Within DFT-r2SCAN, a neutral Ga vacancy (VGa) in AlGa₂In₃As₆ [Pmm2] (24-atom simulation cell) is found to have a mean outward shift of the defect site's first shell of neighbours of -0.133 Å and a largest shift of a host atom of 0.246 Å.
Within r²SCAN+D3(BJ), Sr4Ag [I4/m] is found to have a volume of 44 Å³/atom.
Within DFT-HSE06, a neutral As vacancy (VAs) (8-fold site) in TaK₇As₄ [Pmn2₁] (24-atom simulation cell) is found to have a computed widest gap near the Fermi level of 0.687 eV, a computed gap between filled and empty levels of 0.687 eV, a net spin moment of the cell of 1 μB and a largest spin moment on one atom of 0.293 μB. Experiment gives undoped TaK7As4 (Pmn21) a band gap of 1.8 eV.
Neutral antisite Si on the C sublattice (SiC) (next to 3 Mo and 3 Ti) in MoTi₂C₂Si [P6₃mc] (pure-element reservoirs, 48-atom supercell) was studied in DFT-r2SCAN, where its formation energy equals 3.2 eV.